[MS0] GaZn2AgSe4 (I-42m), +1.2% uniaxial strain parallel to [110]: calculated band gap = 1.1 eV
[PBEsol+DMFT] CoPS (P213): calculated band gap = 1.2 eV; vs observed: CoPS (pyrite-type derivative, tetragonal): band gap 0.4 eV (298 K)
[EV93] ZnAuRuV (F-43m): calculated band gap = 0.0 eV
[DFT-HSE06] NiYB2 (Amm2): calculated band gap = 0.0 eV
[RS-DDH] Ruddlesden–Popper Ti2Sr3O7 (I4/mmm): calculated band gap = 3.8 eV; vs observed: band gap 3.2 eV (layered perovskite)
[DFT-HSE06] PtCoY2B (P4/mmm), biaxially strained by -1.5% in the (110) plane: calculated band gap = 0.0 eV
[DD-r2SCANH] ZrS2 (P63mc), +2.4% uniaxial strain along [0001] (remark: doubtful: the step to a band edge, which was taken from another method's bands, may not hold here): calculated band gap = 2.0 eV; vs observed: unstrained ZrS2 (1T octahedral layered, P-3m1): band gap 1.68 eV
[DFT-HSE06] AlPS3Se (P1), +1.6% biaxial strain parallel to (001), zero out-of-plane strain: calculated band gap = 3.1 eV
[DFT-HSE06] AuLa2O2 (I4/mmm), lattice fixed to that of Y2AuO2: calculated band gap = 0.0 eV
[DFT-PBEsol] Al3Cu2Nb (P4/mmm), lattice fixed to that of NbPd2Al3: calculated band gap = 0.0 eV
[DFT-HSE06] Al3W3NbTa2Ti3 (Cmm2): calculated band gap = 0.0 eV
[DFT-HSE06] ZnCu2Br4 (P-42m), external pressure of 1.5 GPa: calculated band gap = 2.8 eV
[HSE06@PBE] RhNaRb2F6 (Fm-3m): calculated band gap = 4.4 eV
[SCAN] GaB2Sb3 (P3m1): calculated band gap = 0.0 eV
[DFT (LDA)] AlRbBr6 (P1): calculated band gap = 2.1 eV
[AM05] MgBaPF (P4/nmm): calculated band gap = 1.8 eV